| compound | space group | system | method | remark | result | expt. |
|---|---|---|---|---|---|---|
| sodium hafnium tungsten oxide Na2HfWO6 | R-3 | - | HISS+SOC | - | bulk modulus K 147 GPa | - |
| cesium cadmium hydride Cs2CdH4 | I4/mmm | - | r²SCAN | without LO-TO splitting | top zone-centre optical mode 1062 cm⁻¹ | - |
| Ta2CoRu5 | I4/mmm | at 1.5 GPa | r²SCAN | - | minimum optical phonon frequency ω_min at the Γ point (imaginary modes negative) 65.90 cm⁻¹ | - |
| tantalum tungsten vanadium sulfide TaWV2S8 | Pmm2 | (010) in-plane biaxial strain of +0.8% | r²SCAN+D3(BJ) | - | electronic DOS in a window of about ±0.4 eV centered on the Fermi energy 0.277 states/eV per atom; degree of spin polarisation around E_F -29.73 %; largest local spin magnetic moment μ_spin 1.277 μB; strain energy 1.793 meV atom⁻¹; avg. in-plane stress (+ = tension) 1.992 GPa | - |
| Na2RuO2Cl4 | I4/mmm | - | LDA | - | minimum optical phonon frequency ω_min at the Γ point (imaginary modes negative) -42.99 cm⁻¹ | - |
| titanium gallium carbide Ti6Ga2C | P4/mmm | - | GGA-PBEsol | without LO-TO splitting | top zone-centre optical mode 724 cm⁻¹ | - |
| L12 Mn3Ge | Pm-3m | - | PET-OMat-S (machine-learned potential) | without LO-TO splitting | top zone-centre optical mode 306 cm⁻¹ | - |
| TiSiC2 | P-4m2 | external pressure of 5 GPa | HSE | - | theoretical energy gap 1.54 eV | - |
| ordered Mg0.25Hg0.75S0.25Se0.5Te0.25 | Cm | (100) in-plane biaxial strain of +2.4% | GGA-PBEsol | - | volume 29.3 Å³/atom | - |
| HfSnS3Se | Cm | in the unit cell of HfPtS3Se | HSE06+D3(BJ) | - | theoretical energy gap 0.86 eV | - |
| HfTiN2O | I4mm | - | r²SCAN0 | - | theoretical energy gap 3.12 eV | - |
| ZrReSe3Te | P3m1 | external pressure of 4 GPa | r²SCAN+rVV10 | - | minimum optical phonon frequency ω_min at the Γ point (imaginary modes negative) 27.87 cm⁻¹ | - |
| niobium nickel boride NbNiB | P-62m | - | GGA-PBEsol | - | volume 10.8 Å³/atom | NbNiB (Cmcm): volume = 11.41 Å³/atom (diffraction) |
| ordered ZnSe0.8Te0.2 | I-4m2 | (100) in-plane biaxial strain of -2% | r²SCAN+D4 | - | volume 23.0 Å³/atom | - |
| rock-salt TiN | Fm-3m | +3.6% shear strain between [001] and [110] | r²SCAN-L | - | electronic DOS in a window of about ±0.2 eV centered on the Fermi energy 0.433 states/eV per atom; average Fermi velocity 6.770 10⁵ m/s; strain energy 6.677 meV atom⁻¹; shearing stress (τ) 6.146 GPa | - |
| TaTiSi2As2 | P4mm | in the unit cell of TaVSi2As2 | GGA-PBEsol | - | ρ_0 × λ (∥ c) 48.38 10⁻¹⁶ Ω m² | - |
| KBrF6 | R-3 | - | RS-DDH | - | theoretical minimum direct band gap 7.074 eV | - |
| lithium yttrium platinum silicide LiYPtSi | F-43m | - | r²SCAN | - | electron effective mass m* 0.47 m0 | - |
| Cu2MgSiS4 | Pc | - | GGA-PBEsol | - | Hill shear modulus 29.27 GPa; aggregate Young's modulus Y (VRH) 78.49 GPa; isotropic Poisson ratio (VRH) 0.341; speed of sound (longitudinal, polycrystalline) 5.894 km/s; transverse elastic wave velocity in the polycrystal 2.896 km/s | - |
| MgLaAgP2 | P3m1 | - | LDA | - | volume 20.8 Å³/atom | - |
| cadmium mercury telluride Cd2HgTe3 | P-4m2 | - | Stillinger-Weber (force field) | - | volume 33.9 Å³/atom | - |
| gadolinium tantalum oxide GdTaO4 | P2/c | +3% [010]/[100] shear strain | r²SCAN | - | largest local spin magnetic moment μ_spin 6.928 μB; strain energy 2.582 meV atom⁻¹; shearing stress (τ) 2.179 GPa | - |
| ordered ScSe0.5S0.5 | R-3m | - | LDA | without LO-TO splitting | top zone-centre optical mode 369 cm⁻¹ | - |
| ordered Mg0.5Zn0.5Sc2O4 | R3m | - | PET-MAD-S 1.6 (machine-learned potential) | - | volume 11.8 Å³/atom | - |